crystal  space group  system  method  remark  result  experimental value
La2Fe3Ge5  Ibam  -  PBE  -  V/N 17.9 Å^3/atom  -
CuGaO2  P3m1  -  r2SCAN  doubtful: it includes the strain energy of another functional's geometry  E_f -1.16 eV per atom  -
Ge2BC2  I4/mmm  -  r2SCAN  without LO-TO splitting  maximum zone-center phonon frequency (no LO-TO splitting) 1571 cm-1  -
Mg3SSe2  Imm2  -  PBE  without LO-TO splitting  maximum zone-center phonon frequency (no LO-TO splitting) 320 cm-1  -
O3-type NaCrS2  -  -2% biaxial strain parallel to (0001)  MACE-MPA-0 (machine-learned potential)  -  V/N 17.8 Å^3/atom  unstrained NaCrS2 (R-3m): volume 17.67 Å³/atom (4 K, diffraction)
Hf5TaC4  P3m1  -  RPBE  -  D(E) averaged from about 0.2 eV below to about 0.2 eV above E_F 0.501 states/eV per atom  -
CdSn2MgO4  P4mm  -  optB88-vdW  -  m_h* (harmonic average over directions) 1.151 m₀  -
MgCdWGeO6  R3  -  r2SCAN  -  E_f -2.00 eV per atom  -
WSe2  -  sheet  PBE  -  electron affinity 3.55 eV  -
Ge2CO6  C222  -  HSE06  -  calculated band gap E_g 5.17 eV  -
Ti2NbVN4  R3m  +1.5% biaxial strain parallel to (10-10)  BLYP  -  D(E) averaged from about 0.2 eV below to about 0.2 eV above E_F 0.530 states/eV per atom  -
GeBi2S2Te2  I-4m2  -  PET-MAD-S 1.6 (machine-learned potential)  -  V/N 28.2 Å^3/atom  -
Bi4Se3Te3  Pm  -  PET-OMAD-S (machine-learned potential)  -  E_f -0.26 eV per atom  -
Fe2Pt3PdNi2  Pmm2  in the Fe2Co3PdNi2 lattice  PBE  doubtful  D(E) averaged from about 0.2 eV below to about 0.2 eV above E_F 0.953 states/eV per atom  -
MgZn3O4  Pmm2  -1% biaxial strain in the (001) plane  PBEsol  doubtful  mean electronic dielectric constant ε_∞ 4.478; n_avg (long-wavelength limit, mean over directions) 2.116  -
ZrSnS2Se2  Pm  biaxially strained by +3.6% in the (100) plane, cell otherwise fixed  PBE+D3(BJ)  -  strain energy 21.72 meV per atom; half-trace of the in-plane stress tensor (compression negative) 3.751 GPa  -